When Fe4NbP2 in P42/mnm is calculated with DFT (r2SCAN), the ρ is 7.40 g/cm^3, the energy above the lowest-energy combination of other phases is 73 meV/atom, the cohesive energy of the solid is 4.97 eV/atom and the DOS(EF) is 0.56 per eV per atom.

When Cr2V2O7 in P-1 is calculated with r²SCAN+U, the cell volume per atom is 9.9 Å³ per atom.

We ran r²SCAN+rVV10 on Ni2K3O4 in Cmcm and found that its cell volume per atom is 15.6 Å³ per atom. In the lab, Ni2K3O4 (Cmcm) shows a volume of 16.02 Å³/atom (diffraction).

When SrRh3Pb2 in P6/mmm is calculated with DFT (r2SCAN), the computed band gap Eg is 0.00 eV.